## trigonal Nb3S5Se [P3m1, no. 156]
r2SCAN+D3(BJ) results
V/N: 20 Å3/atom

## monoclinic ordered TaTe1.75S0.25 [Pm, no. 6]
rev-vdW-DF2 results
V/N: 26 Å3/atom

## pyrochlore Pt2Lu2O7
r2SCAN results
V/N: 12 Å3/atom

## cubic PbAu2 [Fd-3m, no. 227], -1% biaxial strain in the (001) plane
PBEsol results
V/N: 21 Å3/atom
lab value: unstrained PbAu2 (Fd-3m): volume = 20.75 Å³/atom (diffraction)

## tetragonal PdMoTi2 [P4/mmm, no. 123]
PBEsol results
V/N: 15 Å3/atom

## tetragonal In6ScY [P4/mmm, no. 123]
r2SCAN results
V/N: 24 Å3/atom

## kesterite copper zinc tin selenide, -1% uniaxial strain along [100]
r2SCAN results
V/N: 23 Å3/atom
lab value: unstrained Cu2ZnSnSe4 (I-42m): volume = 22.93 Å³/atom (diffraction)

## rhombohedral GaCdSbS [R3m, no. 160], +3% biaxial strain in the (11-20) plane
SevenNet-l3i5+D3(BJ) (machine-learned potential) results
V/N: 28 Å3/atom

## rhombohedral CoTi3S6 [R-3, no. 148]
MACE-MPA-0 (machine-learned potential) results
V/N: 17 Å3/atom

## orthorhombic Rh5Hf [Cmmm, no. 65], -0.5% biaxial strain in the (001) plane
PET-OMAD-S (machine-learned potential) results
V/N: 14 Å3/atom

## tetragonal Ag5Hg4 [I4/mmm, no. 139]
PBEsol results
V/N: 19 Å3/atom

## tetragonal HfZr3CN3 [P4/mmm, no. 123]
PBEsol results
V/N: 12 Å3/atom